crystal	space group	system	functional	result	measured
monoclinic ordered CdS$_{0.75}$Se$_{0.25}$	Cm, monoclinic	-	r²SCAN	lowest q = 0 optical phonon frequency ν$_{opt}$ (minus sign if imaginary) 38.07 cm^-1; mean clamped-ion dielectric constant 5.646; polarization-averaged long-wavelength refractive index 2.376	CdS0.75Se0.25 (alloy, P63mc): refractive index 2.32 (film, transmission)
rhombohedral ordered ZnSe$_{0.6}$Te$_{0.4}$	R3m, rhombohedral	-	PET-OMAD-S (machine-learned potential)	lowest q = 0 optical phonon frequency ν$_{opt}$ (minus sign if imaginary) 29.71 cm^-1; lattice thermal conductivity (κ$_{xx}$ + κ$_{yy}$ + κ$_{zz}$)/3 at 300 K 9.823 W/m·K; phonon thermal conductivity κ$_{ph}$ in the plane normal to c at 300 K 10.77 W/m·K; average lattice thermal conductivity of the isotopically pure crystal at 300 K 10.20 W/m·K	-
hexagonal Sc$_2$SbBi	P6$_3$/mmc, hexagonal	under biaxial strain of +1.5% in the (0001) plane, other dimensions fixed	r²SCAN	lowest q = 0 optical phonon frequency ν$_{opt}$ (minus sign if imaginary) 55.19 cm^-1	-
cubic TiNi$_2$	Fd-3m, cubic	under uniaxial strain of +1.6% in the [001] direction	r²SCAN	lowest q = 0 optical phonon frequency ν$_{opt}$ (minus sign if imaginary) -32.28 cm^-1	-
Ti4NbMo3C4	R3m	-	PET-MAD-S 1.6 (machine-learned potential)	lowest q = 0 optical phonon frequency ν$_{opt}$ (minus sign if imaginary) 167.2 cm^-1	-
rhombohedral Zr$_4$CN$_3$	R-3m, rhombohedral	-	r²SCAN	lowest q = 0 optical phonon frequency ν$_{opt}$ (minus sign if imaginary) 121.3 cm^-1	-
tetragonal ordered Ti$_{0.25}$Hf$_{0.25}$Zr$_{0.5}$	P4/mmm, tetragonal	-	HISS+SOC	lowest q = 0 optical phonon frequency ν$_{opt}$ (minus sign if imaginary) 99.48 cm^-1	-
rhombohedral CoPtF$_6$	R-3, rhombohedral	pressurized to 3 GPa	PBEsol	lowest q = 0 optical phonon frequency ν$_{opt}$ (minus sign if imaginary) 156.5 cm^-1	-